First-principles data

C2 Hf1 N3 Ti4 (R3m), -0.5% biaxial strain in the (0001) plane | r²SCAN | volume: 10 Å³ per atom
ordered Sr0.5Ca0.5Cd2Bi2 (P2/m), -1.5% biaxial strain in the (001) plane | PET-MAD-S 1.6 (machine-learned potential) | energy difference ΔE with respect to the unstrained lattice: 3.116 meV/atom | mean in-plane stress σ∥ (positive = tensile): -1.054 GPa
Ge1 Si2 (C2/m) | PET-OMat-S (machine-learned potential) | volume: 21 Å³ per atom
Fe1 Pt1 (P-6m2) | SCAN | electronic DOS in a window of about ±0.2 eV centered on the Fermi energy: 0.827 states/eV per atom | average electron speed at the Fermi level: 4.003 10⁵ m/s | spin polarisation near the Fermi level: -59.03 % | largest on-site spin moment: 3.063 μB; vs measured: Fe1 Pt1 (CuAuI type, P4/mmm): ordered moment = 2.8 μB (for Fe, 300 K, ordered, moment parallel to c, neutron diffraction)
Ge1 Pb1 Sn2 (Pmm2) | GGA-PBE | electronic DOS in a window of about ±0.2 eV centered on the Fermi energy: 0.132 states/eV per atom
Co1 Fe1 (P-6m2) | revPBE | theoretical energy band gap: 0.0 eV; vs measured: Co1 Fe1 (phase not stated): band gap = 0 eV (metallic, no gap)
KSrNiO3 (Cmce) | PBE+U | largest on-site spin moment: 1.980 μB
cotunnite-type stannous chloride (Pnma), +4.5% biaxial strain in the (100) plane | rev-vdW-DF2 | volume: 27 Å³ per atom; vs measured: unstrained SnCl2 (Pnma): volume = 26.49 Å³/atom (diffraction)